formula  symmetry  theory  volume per atom [A^3/atom]  experiment
Pb3HgTe4  Pm  r2SCAN meta-GGA  41  -
Au2InSn  I-4m2  TM  20  -
SbOBr  P4/nmm  vdW-DF-cx  20  -
AsN2F5  Immm  HSE06+D3(BJ)  16  -
In2Ga2AlSb5  I-4m2  PET-OMAD-S (machine-learned potential)  31  -
PtTe  R3m  MACE-MPA-0 (machine-learned potential)  23  PtTe (P63/mmc): volume = 19.93 Å³/atom (diffraction)
HfPtPdCu  I-4m2  optB88-vdW  16  -
KSrHgSb  F-43m  DFT (PBEsol)  32  -